{"formula": "HfTaSn2S8", "sg": "C2/m", "case": "In_Sn center, 1-in-4 replacement", "xc": "r2SCAN+D3(BJ)", "lattice constant a [Å]": 23.92, "lattice constant b [Å]": 3.583, "lattice constant c [Å]": 6.229, "mean distance from the doped site to its 6 nearest neighbours [Å]": 2.581, "change in volume per atom [%]": -1.285}
{"formula": "rock-salt stannous selenide", "case": "Ca_Sn center, 1-in-16 replacement", "xc": "r2SCAN", "lattice constant a [Å]": 6.023, "mean distance from the doped site to its 6 nearest neighbours [Å]": 2.982, "change in volume per atom [%]": 0.053}
{"formula": "Zr3Ti3NbN7", "sg": "Cm", "case": "C_N center (site 1 of 7), 1-in-21 replacement", "xc": "r2SCAN", "lattice constant a [Å]": 10.37, "lattice constant b [Å]": 3.133, "lattice constant c [Å]": 9.389, "mean distance from the doped site to its 6 nearest neighbours [Å]": 2.170, "change in volume per atom [%]": 0.346}
{"formula": "PbFe2P4O14", "sg": "P-1", "xc": "PBEsol", "remark": "not the ground state", "lattice constant a [Å]": 4.823, "lattice constant b [Å]": 7.142, "lattice constant c [Å]": 7.901, "experiment": "a = 4.785, b = 7.097, c = 7.851 Å (single crystal, 298 K, single-crystal X-ray diffraction, on the paper's own axes)"}
{"formula": "TiW2NbO8", "sg": "Cmmm", "xc": "r2SCAN", "lattice constant a [Å]": 6.737, "lattice constant b [Å]": 6.895, "lattice constant c [Å]": 5.746, "density [g/cm³]": 7.920, "mean distance to the nearest neighbour [Å]": 1.980, "shortest distance between two atoms [Å]": 1.916}
{"formula": "Y3InO", "sg": "P6_3/mmc", "case": "La_Y center, La doping level: 8.33%", "xc": "r2SCAN", "lattice constant a [Å]": 6.833, "lattice constant c [Å]": 5.601, "mean distance from the doped site to its 2 nearest neighbours [Å]": 2.612, "change in volume per atom [%]": 1.660}
{"formula": "TaNbNi", "sg": "Fmmm", "xc": "r2SCAN", "lattice constant a [Å]": 4.851, "lattice constant b [Å]": 8.676, "lattice constant c [Å]": 8.852, "density [g/cm³]": 11.86, "mean distance to the nearest neighbour [Å]": 2.561, "shortest distance between two atoms [Å]": 2.426}
{"formula": "SrAl", "case": "thin film exposing the (10-10) face, thickness ≈ 12 Å", "xc": "PBEsol", "lattice constant a [Å]": 4.466, "lattice constant b [Å]": 16.57, "mean distance to the nearest neighbour [Å]": 2.946, "height between the outermost atoms [Å]": 10.23}
{"formula": "PbTl2OsO6", "sg": "R-3", "case": "Zn_Tl center, 1-in-6 replacement", "xc": "PBEsol", "lattice constant a [Å]": 5.943, "lattice constant c [Å]": 14.25, "mean distance from the doped site to its 6 nearest neighbours [Å]": 2.171}
{"formula": "Zr3Ta4C7", "sg": "C2/m", "case": "Ti substituting for Zr (site 1 of 2), 1 in 9", "xc": "r2SCAN", "lattice constant a [Å]": 5.567, "lattice constant b [Å]": 3.214, "lattice constant c [Å]": 18.48, "mean distance from the doped site to its 6 nearest neighbours [Å]": 2.264, "change in volume per atom [%]": -0.982}
{"formula": "NiAl2O4", "sg": "I41/amd", "xc": "PBEsol", "lattice constant a [Å]": 5.706, "lattice constant c [Å]": 8.067}
{"formula": "monoclinic K2LaYO4", "sg": "P2/m, monoclinic", "case": "Rb at the K position (site 2 of 2), sublattice concentration 1/8", "xc": "r2SCAN", "lattice constant a [Å]": 6.229, "lattice constant b [Å]": 3.587, "lattice constant c [Å]": 6.595, "mean distance from the doped site to its 6 nearest neighbours [Å]": 2.838, "change in volume per atom [%]": 1.009}
{"formula": "YSc2AlN4", "sg": "Cmmm", "case": "Si_N center (next to 1 Al, 4 Sc and 1 Y), 1-in-16 replacement", "xc": "r2SCAN", "lattice constant a [Å]": 6.378, "lattice constant b [Å]": 9.452, "lattice constant c [Å]": 3.211, "mean distance from the doped site to its 6 nearest neighbours [Å]": 2.518, "change in volume per atom [%]": 6.008}
{"formula": "Zr2AuAg", "sg": "P4/mmm", "xc": "r2SCAN", "lattice constant a [Å]": 3.084, "lattice constant c [Å]": 8.267}
{"formula": "ZrSn3S8", "sg": "P3m1", "case": "Al_Sn center (site 1 of 3), 1-in-9 replacement", "xc": "r2SCAN+D3(BJ)", "lattice constant a [Å]": 3.656, "lattice constant c [Å]": 23.18, "mean distance from the doped site to its 6 nearest neighbours [Å]": 2.447, "change in volume per atom [%]": -2.889}
{"formula": "In3PAs2", "sg": "P21", "xc": "r2SCAN", "lattice constant a [Å]": 4.265, "lattice constant b [Å]": 7.001, "lattice constant c [Å]": 11.28}
{"formula": "Ga4As3Sb", "sg": "I-42m", "xc": "r2SCAN", "lattice constant a [Å]": 5.787, "lattice constant c [Å]": 11.55}
{"formula": "BaSr2AlO4F", "sg": "I4/mcm", "xc": "r2SCAN", "lattice constant a [Å]": 6.901, "lattice constant c [Å]": 11.21}
{"formula": "BaPb2Te3", "sg": "C2/m", "xc": "r2SCAN", "lattice constant a [Å]": 8.221, "lattice constant b [Å]": 4.747, "lattice constant c [Å]": 11.64, "density [g/cm³]": 6.830, "mean distance to the nearest neighbour [Å]": 3.331, "mean distance from Pb to its 6 nearest neighbours [Å]": 3.303}
{"formula": "ZrAl8B18", "sg": "R-3m", "case": "two solute atoms far from each other", "xc": "r2SCAN", "lattice constant a [Å]": 9.013, "lattice constant c [Å]": 20.10, "shortest distance between the two Zr atoms [Å]": 5.204}
{"formula": "SrMgZnGa2", "sg": "I-4m2", "case": "Al_Ga center, Al doping level: 10%", "xc": "r2SCAN", "lattice constant a [Å]": 4.413, "lattice constant c [Å]": 11.31, "mean distance from the doped site to its 5 nearest neighbours [Å]": 2.690, "change in volume per atom [%]": 0.631}
{"formula": "SrAu2Ga2", "sg": "Cmme", "case": "Hg_Ga center (5-fold site), 1-in-12 replacement", "xc": "r2SCAN", "lattice constant a [Å]": 6.375, "lattice constant b [Å]": 6.420, "lattice constant c [Å]": 10.62, "mean distance from the doped site to its 5 nearest neighbours [Å]": 2.842, "change in volume per atom [%]": 1.738}
{"formula": "LiThNSe", "sg": "R-3m", "xc": "r2SCAN", "lattice constant a [Å]": 4.075, "lattice constant c [Å]": 31.90}
{"formula": "Fe4PtPd", "sg": "F-43m", "case": "Au substituting for Fe, 1 in 16", "xc": "PBEsol", "lattice constant a [Å]": 6.725, "mean distance from the doped site to its 6 nearest neighbours [Å]": 2.471, "change in volume per atom [%]": 3.204}